Computed values

hexagonal Hf₂N₂S [P6₃/mmc] was studied in DFT-r2SCAN, where its V/N equals 14.2 Å3/atom.
tetragonal AlPd₅Mg [P4/mmm] was studied in DFT-r2SCAN, where its V/N equals 15.7 Å3/atom.
orthorhombic Fe₂U₃Ge₇ [Cmmm] was studied in DFT-r2SCAN, where its V/N equals 18.5 Å3/atom. In the lab, Fe2U3Ge7 (Cmmm) shows a volume of 18.02 Å³/atom (293 K, diffraction).
HfZrGe [I4/mmm] was studied in DFT-r2SCAN, where its V/N equals 19.7 Å3/atom.
Within DFT-r2SCAN, tetragonal Al₂NiV [P4/mmm] is found to have a V/N of 13.2 Å3/atom.
Within DFT-r2SCAN, monoclinic IrCa₃SrO₆ [C2] is found to have a V/N of 13.3 Å3/atom.
triclinic Gd₂CoPo₂O₁₄S₂ [P-1] was studied in r2SCAN+U, where its V/N equals 13.8 Å3/atom.
Within DFT-r2SCAN, CaCu2AlSi [Imm2] is found to have a V/N of 16.9 Å3/atom.